Calculated properties

formula; symmetry; system; functional; calculated smallest direct gap [eV]; experiment
orthorhombic GeS; Pnma; sheet, 1 layer; HSE06@PBE; 2.627; bulk GeS (Pnma): smallest direct gap = 1.7 eV (single crystal, 20 K, photoreflectance)